Simulation summary

compound & space group & measured & method & remark & enthalpy of formation [eV per atom] \\
\hline
Cd2GeSiAs4 & I-42m & - & HSE & - & -0.1 \\
Ti2Ni2Si & Immm & - & rev-vdW-DF2 & doubtful: it includes the strain energy of another functional's geometry & -0.6 \\
TaNbAs$_4$ & Cm & - & MACE-MPA-0 (machine-learned potential) & - & -0.5 \\
ZrWSi & Fmmm & - & GGA-PBEsol & - & -0.5 \\
SrThCl$_6$ & R$\bar{3}$ & - & PET-MAD-S 1.6 (machine-learned potential) & - & -2.6 \\
cubic perovskite BaNbO$_3$ & - & - & OFR2 & - & -3.0 \\
MnFeGa$_2$ & Fm$\bar{3}$m & - & GGA-PBEsol & - & -0.1 \\
TlCuS & P4/nmm & formation enthalpy = -88.31 kJ/mol, or -0.3051 eV/atom (298 K, EMF of cells with a Cu+ solid electrolyte) & r²SCAN+rVV10 & - & -0.4 \\
TaW$_3$Ni$_2$ & Fmm2 & - & BEEF-vdW & - & 0.0 \\
Ta$_3$PtN & Pmmm & - & MACE-MPA-0 (machine-learned potential) & - & -0.7 \\
In$_2$Ga$_2$P$_3$As & Cmm2 & - & LDA & doubtful: it includes the strain energy of another functional's geometry & -0.3 \\
Zr2Ti2Ru & R-3m & - & SCAN+rVV10 & - & -0.4 \\
KLiAg3NBr2 & R3m & - & r²SCAN+SOC & doubtful: it includes the strain energy of another functional's geometry & -0.4 \\
CuHg$_2$GaTe$_3$S & P1 & - & HSE & - & -0.4 \\
CsMgAs & C2/m & - & LDA & doubtful: it includes the strain energy of another functional's geometry & -0.7 \\
RbCa$_3$ZnPAs$_2$ & Pmm2 & - & PET-OMAD-S (machine-learned potential) & - & -0.7 \\
Pb$_3$Zn$_3$Te$_5$Se & Cm & - & r²SCAN+rVV10 & - & -0.3 \\
ZrAgZn & P$\bar{6}$m2 & - & GGA-PBEsol & - & -0.2 \\
Sc$_2$HfN & Immm & - & r²SCAN+D3(BJ) & - & -1.1 \\
AgIn$_5$S$_4$Se$_4$ & P$\bar{4}$2m & - & BLYP & - & -0.6 \\
Mg2CdZnO4 & I-42m & - & r²SCAN+rVV10 & doubtful: it includes the strain energy of another functional's geometry & -2.2 \\
SnSi$_4$O$_9$ & C2 & - & GGA-PBEsol & - & -2.6 \\
TaCuZn$_2$ & P4/mmm & - & PET-OMAD-S (machine-learned potential) & - & -0.1 \\
orthorhombic KBaRu₂O₆ & Pmmm & - & GGA-PBEsol & - & -1.6 \\
MgHgZn$_2$Se$_4$ & I$\bar{4}$2m & - & r²SCAN & - & -0.8 \\
Pb$_3$Zn$_2$STe$_4$ & Cm & - & r²SCAN+SOC & doubtful: it includes the strain energy of another functional's geometry & -0.4 \\
ZnTa2O6 & Imm2 & - & r²SCAN+rVV10 & - & -2.8 \\
ScGaSb$_2$Te$_6$ & R3m & - & LDA & - & -0.4 \\
CaCu$_2$Zn$_2$ & I4/mmm & - & vdW-DF2 & - & -0.3 \\
HfTiVSi$_6$ & Cm & - & PET-OMAD-S (machine-learned potential) & doubtful: it relaxed to a cell whose proportions differ from the given one's by over 8% & -0.4 \\
SnPb$_4$S$_2$Te$_3$ & Cm & - & SevenNet-0 (machine-learned potential) & - & -0.4 \\
RhAsTe & P2$_1$3 & - & r²SCAN+D3(BJ)-ATM & - & -0.6 \\